- Sn2S3Se (P3m1, No. 156): DFT (LDA) calculated bandgap energy 0.5 eV
- In6Se7 (P2_1/m, No. 11), under 6 GPa pressure: DFT-PBEsol V/N 23 Å3/atom [observed: In6Se7 (P21) at ambient pressure: volume = 25.55 Å³/atom (diffraction)]